Na₂SnCSbO₇ (P2₁/m, no. 11) | MACE-MPA-0 (machine-learned potential) (remark: without LO-TO splitting) | highest-frequency Γ mode without LO–TO splitting 1552 cm⁻¹
Nb₄CN₃ (Cmmm, no. 65) | MACE-MPA-0 (machine-learned potential) (remark: without LO-TO splitting) | highest-frequency Γ mode without LO–TO splitting 565 cm⁻¹
NaAg₂ (Fd3̄m, no. 227) | LDA (remark: without LO-TO splitting) | highest-frequency Γ mode without LO–TO splitting 255 cm⁻¹
AlGaPSb (Pm, no. 6) | PBEsol (remark: without LO-TO splitting) | highest-frequency Γ mode without LO–TO splitting 420 cm⁻¹
beta-NaS (P63/mmc), -3% biaxial strain in the (11-20) plane | PBEsol (remark: without LO-TO splitting) | highest-frequency Γ mode without LO–TO splitting 447 cm⁻¹; vs expt.: unstrained NaS (P63/mmc): highest zone-centre phonon 450 cm⁻¹ (powder, Raman)
CdGaSe₂Br (P2/m, no. 10) | PET-OMat-S (machine-learned potential) (remark: without LO-TO splitting) | highest-frequency Γ mode without LO–TO splitting 232 cm⁻¹
MgZnNF (P6̄m2, no. 187), -3% biaxial strain in the (0001) plane | PBE (remark: without LO-TO splitting) | highest-frequency Γ mode without LO–TO splitting 479 cm⁻¹
WRuO₄ (P4̄2₁m, no. 113) | PET-MAD-S 1.6 (machine-learned potential) (remark: without LO-TO splitting) | highest-frequency Γ mode without LO–TO splitting 794 cm⁻¹
YSc₂AlN₄ (R3m, no. 160) | r2SCAN (remark: without LO-TO splitting) | highest-frequency Γ mode without LO–TO splitting 688 cm⁻¹
1T-HfS₂ | optB88-vdW (remark: without LO-TO splitting) | highest-frequency Γ mode without LO–TO splitting 327 cm⁻¹; vs expt.: highest zone-centre phonon 338 cm⁻¹ (Raman at room temperature)
HfCoPt₂Si₄ (Pm, no. 6) | PET-OMat-S (machine-learned potential) (remark: without LO-TO splitting) | highest-frequency Γ mode without LO–TO splitting 433 cm⁻¹
PtPbSi (F4̄3m, no. 216) | SevenNet-l3i5 (machine-learned potential) (remark: without LO-TO splitting) | highest-frequency Γ mode without LO–TO splitting 132 cm⁻¹
GeSi₃O₈ (C2, no. 5) | PBEsol (remark: without LO-TO splitting) | highest-frequency Γ mode without LO–TO splitting 1157 cm⁻¹
ZnOsAs₂ (R3m, no. 160) | MACE-MPA-0 (machine-learned potential) (remark: without LO-TO splitting) | highest-frequency Γ mode without LO–TO splitting 232 cm⁻¹
orthorhombic Ca₂Si, -3% uniaxial strain along [010] | PBEsol (remark: without LO-TO splitting) | highest-frequency Γ mode without LO–TO splitting 267 cm⁻¹
CaPbNb₂O₆ (P4/mmm, no. 123) | MACE-MPA-0 (machine-learned potential) (remark: without LO-TO splitting) | highest-frequency Γ mode without LO–TO splitting 604 cm⁻¹
FeSe (P6₃/mmc, no. 194), at 3 GPa | WC (remark: doubtful; without LO-TO splitting) | highest-frequency Γ mode without LO–TO splitting 224 cm⁻¹
VN (P6₃/mmc, no. 194) | r2SCAN (remark: without LO-TO splitting) | highest-frequency Γ mode without LO–TO splitting 715 cm⁻¹
NaLiSbNbS₆ (R3, no. 146) | MACE-MPA-0 (machine-learned potential) (remark: without LO-TO splitting) | highest-frequency Γ mode without LO–TO splitting 335 cm⁻¹
HfWO5 (Pmn21) | PET-OMat-S (machine-learned potential) (remark: without LO-TO splitting) | highest-frequency Γ mode without LO–TO splitting 923 cm⁻¹
Zr₂FeBiTe₂ (P4̄m2, no. 115) | MACE-MPA-0 (machine-learned potential) (remark: without LO-TO splitting) | highest-frequency Γ mode without LO–TO splitting 162 cm⁻¹
GaAlAsSb (R3m, no. 160) | PBEsol (remark: without LO-TO splitting) | highest-frequency Γ mode without LO–TO splitting 323 cm⁻¹
CuGaPCl (R3m, no. 160), +4.5% uniaxial strain along [0001] | PBE (remark: without LO-TO splitting) | highest-frequency Γ mode without LO–TO splitting 382 cm⁻¹
Zn3In2S6 (P3m1), +2.4% biaxial strain in the (0001) plane | PBE+D3(BJ) (remark: without LO-TO splitting) | highest-frequency Γ mode without LO–TO splitting 377 cm⁻¹